FeGe2F6 (P-1), -2% biaxial strain in the (001) plane by rev-vdW-DF2 -> magnetic moment 0.44 Bohr magnetons per atom
Pt5ZnSi (#123) by DFT-HSE06 (remark: doubtful) -> average DOS within approximately ±0.2 eV of the Fermi level 0.411 states/eV per atom
Ca2ZnS3 (#164) by DFT-PBEsol -> atomic volume 20.0 Å³/atom
AlB2-type BaGa2 (#191) by MACE-MPA-0 (machine-learned potential) -> C44 18.57 GPa, Poisson's ratio (Voigt–Reuss–Hill average) 0.212, longitudinal acoustic velocity (polycrystalline average) 3.421 km s⁻¹, shear sound speed (polycrystalline) 2.068 km s⁻¹, θD from elastic constants 221.0 K
LiTiRhPb (#216) by PET-OMat-S (machine-learned potential) -> longitudinal acoustic velocity (polycrystalline average) 4.312 km s⁻¹, shear sound speed (polycrystalline) 2.097 km s⁻¹, θD from elastic constants 276.2 K
AuGaTe2 (#122) by TM -> atomic volume 29.4 Å³/atom
BaNiO2 (#63), biaxially strained by +1.6% in the (100) plane by MACE-MPA-0 (machine-learned potential) -> strain energy Es 4.308 meV atom⁻¹, avg. in-plane stress (+ = tension) 2.494 GPa
Ta2Co (I4/mcm), -2% biaxial strain in the (110) plane by EAM (force field) -> atomic volume 15.4 Å³/atom; vs expt.: unstrained Ta2Co (I4/mcm): volume 15.49 Å³/atom (diffraction)
W2Ir3Co3 (#187), biaxially strained by -0.75% in the (11-20) plane by PBEsol+DMFT -> largest local d moment surviving at long times in the paramagnet 0.306 μB, largest unscreened (instantaneous) d-shell local moment 1.486 μB, quasiparticle mass enhancement factor m*/mb 1.433
MoRh2Pt (Pmm2), +2.25% uniaxial strain along [010] by DFT-PBEsol -> atomic volume 14.4 Å³/atom
Nb2Mn3Pd (#194) by DFT-PBEsol -> bulk modulus K 254 GPa
Zn6STe5 (#156), biaxially strained by -1.5% in the (10-10) plane by GW (G0W0 from PBEsol) -> calculated minimum vertical band gap 1.289 eV